Crystal  Symmetry  System  Theory  Remark  Result  measured
Cu2ZnGeTe4  Ama2  -  MACE-MPA-0 (machine-learned potential)  -  isotropic shear modulus μ (Hill approximation) 17.84 GPa; Hill-averaged Young's modulus 47.17 GPa; maximum phonon frequency at Γ (simulation cell) 198.9 cm-1; E − E(I4̄2m ordering) 1.119 meV per atom; ν (Hill average) 0.322; longitudinal sound speed in the polycrystalline material 3.460 km s⁻¹  -
Mn₂FeNi₂CoAl₂  P4̄m2  -  GGA-PBEsol  -  volumetric mass density 7.199 g cm⁻³; ⟨dNN⟩ 2.452 Å; a-axis lattice constant 4.017 Å; unit-cell parameter c 5.662 Å; average Ni-site bond length (8 nearest neighbors) 2.457 Å  -
CoPtCu₅  R3m  -  HSEsol  -  density of states N(E) averaged over approximately EF ± 0.2 eV 0.281 states/eV per atom; spin polarization near EF -14.66 %; max. atomic spin moment ms 2.178 μB  -
CuGaP₂Se₆  P3̄1c  on the lattice of AgGaP2Se6  GW (G0W0 from HSE06)  -  calculated Eg (direct) 1.349 eV  -
GaNCl  C2/m  -  r2SCAN+rVV10  doubtful  ΔEf -0.50 eV/atom  -
Pb2CdSnS4  I4/mmm  -  GGA-PBEsol  -  average volume per atom 23.8 A^3/atom  -
Ta₇V  Pmmm  -  MACE-MPA-0 (machine-learned potential)  -  bulk modulus 196 GPa  -
YTaO4  P-4m2  at 10 GPa  r²SCAN  -  calculated band-gap energy 2.75 eV  YTaO4 (P2/c): optical gap = 5.1 eV (at an unstated temperature, from absorption and luminescence, on a powder)
Hf₂Zr₂S₇Se  P3m1  +1% uniaxial strain along [0001]  HSE06+D3  -  average electron effective mass 0.64 m0  -
Sr₂PtAl  R3m  -  MACE-MPA-0 (machine-learned potential)  -  lowest zone-centre optic mode frequency (negative when imaginary) 74.23 cm-1  -
Zn2GeTe4  I-42m  -  PBE0  -  calculated band-gap energy 2.00 eV  -
LuCu₂GeP  I4mm  -  GGA-PBEsol  -  volumetric mass density 8.905 g cm⁻³; ⟨dNN⟩ 2.462 Å; a-axis lattice constant 3.838 Å; unit-cell parameter c 10.27 Å; average Lu-site bond length (16 nearest neighbors) 3.084 Å  -